[rev-vdW-DF2] 2H-NbS2 [P63/mmc]: mean density of states in a window of roughly ±0.4 eV centred on EF = 0.718 states/eV per atom
[vdW-DF-cx] tetragonal ordered BaCu2Sn0.5Ge1.5 [P-4m2]: mean density of states in a window of roughly ±0.4 eV centred on EF = 0.497 states/eV per atom
[HSE] monoclinic Sc6Se5S [C2/m]: mean density of states in a window of roughly ±0.4 eV centred on EF = 0.185 states/eV per atom
[GGA-PBEsol] trigonal AlInLa [P31m], neutral native Al interstitial, 27-atom cell (remark: doubtful: the cells may differ in a second way, such as a distortion that only some of them made, so their differences needn't come from the stated change): mean density of states in a window of roughly ±0.4 eV centred on EF = 0.513 states/eV per atom
[GGA-PBEsol] cubic RhMn [Pm-3m], Ru atom occupying a Rh lattice site, 1 in 16: mean density of states in a window of roughly ±0.4 eV centred on EF = 0.786 states/eV per atom, spin polarization near EF = 70.73 %, net spin magnetisation per cell = 63.6 Bohr magnetons, maximum local spin moment = 3.429 Bohr magnetons
[HSE] LaAg4Zn8 [C2/m], neutral C interstitial, 26-atom cell: mean density of states in a window of roughly ±0.4 eV centred on EF = 0.347 states/eV per atom
[r²SCAN] NbMo3N4 [P3m1], C substituting for N (site 4 of 8), 12.5% C: mean density of states in a window of roughly ±0.4 eV centred on EF = 0.401 states/eV per atom
[r²SCAN] tetragonal La2SbSe [P4/mmm]: mean density of states in a window of roughly ±0.4 eV centred on EF = 0.424 states/eV per atom
[GGA-PBEsol] monoclinic Pd6Se7Cl [Pm], far pair: mean density of states in a window of roughly ±0.4 eV centred on EF = 0.546 states/eV per atom, pair binding energy (negative = bound) = -0.046 eV
[EV93] wüstite (ferrous oxide): mean density of states in a window of roughly ±0.4 eV centred on EF = 0.715 states/eV per atom, spin polarization near EF = -97.06 %, maximum local spin moment = 3.643 Bohr magnetons; vs lab value: ordered moment 4.03 μB (for Fe, for the composition Fe₀.₉₉O, at 8 K, by neutron diffraction, on a powder)
[r²SCAN] TiC [P63/mmc]: mean density of states in a window of roughly ±0.4 eV centred on EF = 0.224 states/eV per atom
[GGA-PBEsol] rhombohedral Sc8As3Te4S [R-3m], neutral As vacancy, 32-atom cell: mean density of states in a window of roughly ±0.4 eV centred on EF = 0.522 states/eV per atom